Simulation summary

Compound, Space group, System, Theory, Remark, Result, experiment
monoclinic Cu2Ta3NbO11, Cc, -, r2SCAN, -, volume per atom 12 Å^3/atom, -
trigonal Ga2Al4O9, P-3c1, -, G0W0 with spin-orbit coupling, -, calculated energy gap 7.8 eV, -
rhombohedral LuV(BO3)2, R-3, -, r2SCAN, -, volume per atom 10 Å^3/atom, -
monoclinic YNbO4 (yttrium niobate), P2/c, -, r²SCAN+rVV10, -, volume per atom 12 Å^3/atom, YNbO4 (C2/c): volume = 12.36 Å³/atom (diffraction)
rhombohedral In4S5, R-3m, -, r2SCAN, -, shear modulus μ 16 GPa; Young's modulus (Y) 41 GPa, -
Li3SrNiBi5, P4/nmm, -, "r²SCAN, for the best-conducting or the mean polarisation", above a zero of ε1 at 4.82 eV that is too damped to count, energy ħω_pl of the lowest plasma resonance (highest-conductivity or mean polarisation) 12.16 eV, -
monoclinic GaPON2, Cm, -, r2SCAN, -, calculated E_g^dir 4.13 eV, -
rhombohedral ZnGa4ON4, R3m, -, r2SCAN, -, shear modulus μ 95 GPa; Young's modulus (Y) 244 GPa, -
trigonal GeAsH, P3m1, -, r²SCAN+rVV10, -, shear modulus μ 19 GPa; Young's modulus (Y) 45 GPa, -
rhombohedral Ti4GeB4N, R3m, -, r2SCAN, -, "r2SCAN square-wire resistivity ρ (w = 8 nm, T = 300 K) 33.9 μΩ·cm", -
tetragonal RbBa2GeO4F, I4/mcm, -, r2SCAN, without LO-TO splitting, maximum zone-center phonon frequency (no LO-TO splitting) 725 cm^-1, -
monoclinic Pb3O2(SO4) (dibasic lead sulfate), P21/m, -, r2SCAN, -, total magnetic moment per atom 0.0 μB per atom, -
borazine (B3N3H6), -, -, r²SCAN+rVV10, -, K_0 10 GPa, -
tetragonal BiHfTi2O8, P-42m, gap: G0W0, "the Bethe-Salpeter equation (on r²SCAN's bands, from G0W0's gap)", -, calculated first bright exciton energy (based on the G0W0 gap) 1.17 eV, -
OsB2, P63/mmc, -, r2SCAN, -, "electrical resistivity due to phonon scattering at 300 K in the direction of highest conductivity, calculated with r²SCAN 28.70 μΩ·cm; r2SCAN electrical resistivity anisotropy ratio (max/min) 2.45; electrical resistivity due to phonon scattering at 77 K, calculated with Ziman's formula and the r2SCAN functional 6.77 μΩ·cm; phonon-limited TCR at 300 K 0.395 % per K; r2SCAN Drude scattering time τ at 300 K 7.1 fs; r2SCAN plasma frequency 3.81 eV", -
A-site-ordered perovskite calcium copper titanate, -, -, r²SCAN+U, -, calculated E_g^dir 1.99 eV, "smallest direct gap = 2.2 eV (powder, optical absorption at room temperature)"